Calculations on CuGeTi (P6_3/mmc, no. 194) with DFT-r2SCAN yield a magnetic moment of 0.00 μB/atom.
With DFT-PBE, we obtain for TmAu3In2 (P-3m1) (remark: 4f moments left out) a magnetic moment of 0.00 μB/atom.
With DFT-PBE, we obtain for B2IrNb2 (Cmmm, no. 65) a magnetic moment of 0.00 μB/atom.
Calculations on AsFe3MnSb (P4mm, no. 99) with DFT-r2SCAN yield a magnetic moment of 0.00 μB/atom.
With r2SCAN+rVV10, we obtain for InKP2 (C222_1, no. 20) a magnetic moment of 0.00 μB/atom.
With r2SCAN+rVV10, we obtain for Th3ReSi4Cl (P-3m1) a magnetic moment of 0.00 μB/atom.
With DFT-r2SCAN, we obtain for K2MoNb2O9 (P-1, no. 2) a magnetic moment of 0.00 μB/atom.
Calculations on In2NaPt (Cmcm, no. 63) with DFT-r2SCAN yield a magnetic moment of 0.00 μB/atom.
With DFT-r2SCAN, we obtain for C4SY3 (I4/mmm, no. 139) a magnetic moment of 0.00 μB/atom.
With r2SCAN+U+rVV10, we obtain for CrF6K3 (Fm-3m, no. 225) (remark: the magnetic order is undecided) a magnetic moment of 0.30 μB/atom.
With r2SCAN+rVV10, we obtain for UPSe (P4/nmm) (remark: the magnetic order is undecided) a magnetic moment of 0.83 μB/atom. Experiment gives UPSe (I4/mmm) a saturation moment per atom of 0.3433 μB (5 K, spontaneous moment from easy-axis magnetisation).
With DFT (LDA), we obtain for claudetite (arsenic trioxide) a magnetic moment of 0.00 μB/atom.
With DFT-r2SCAN, we obtain for CuLu2O14S2Te2 (P-1, no. 2) a magnetic moment of 0.00 μB/atom.
With DFT-PBE, we obtain for CsMg4Sb3 (P4/mmm, no. 123) a magnetic moment of 0.00 μB/atom.
Calculations on BeLaN3Zr (Cmcm, no. 63) with DFT-PBE yield a magnetic moment of 0.00 μB/atom.
Calculations on AuBr2Rb3 (I4/mmm, no. 139) with DFT-r2SCAN yield a magnetic moment of 0.00 μB/atom.
With r2SCAN+rVV10, we obtain for C9Cl8Mn3Na2 (P-3m1, no. 164) (remark: the magnetic order is undecided) a magnetic moment of 0.23 μB/atom.
With r2SCAN+rVV10, we obtain for BiBO3 (C2) a magnetic moment of 0.00 μB/atom.
Calculations on CsNiFeF6 (Imma) with r2SCAN+U yield a magnetic moment of 0.33 μB/atom.
Calculations on CoNiP (P4/nmm, no. 129) with DFT-r2SCAN yield a magnetic moment of 0.00 μB/atom.
Calculations on CsCl-type GaIr (Pm-3m, no. 221) with DFT-PBE yield a magnetic moment of 0.00 μB/atom.
With DFT-r2SCAN, we obtain for VW4C4N (P3m1) a magnetic moment of 0.01 μB/atom.
Calculations on InO6Sr2Ta (I4/m, no. 87) with DFT-PBE yield a magnetic moment of 0.00 μB/atom.
With r2SCAN+rVV10, we obtain for Be4F6O (P6_3mc, no. 186) a magnetic moment of 0.00 μB/atom.
Calculations on GePtY (Pnma, no. 62) with DFT-PBE yield a magnetic moment of 0.00 μB/atom.
With DFT-r2SCAN, we obtain for HgZr2 (I4/mmm, no. 139) a magnetic moment of 0.00 μB/atom.
Calculations on Bi5MgPr3 (P6_3/mcm, no. 193) with DFT-r2SCAN (remark: 4f moments left out) yield a magnetic moment of 0.00 μB/atom.
Calculations on Tl2PbMgTe4 (I-42m) with DFT-HSE06 yield a magnetic moment of 0.00 μB/atom.
With r2SCAN+rVV10, we obtain for PdIn2Se4 (C2/m) a magnetic moment of 0.00 μB/atom.
With r2SCAN+rVV10, we obtain for Li3Mn4NiO8 (R-3m, no. 166) a magnetic moment of 0.56 μB/atom.
Calculations on CsF2O2Ta (P4/mmm, no. 123) with r2SCAN+rVV10 yield a magnetic moment of 0.00 μB/atom.
Calculations on MnReSc (Imma, no. 74) with DFT-r2SCAN yield a magnetic moment of 0.00 μB/atom.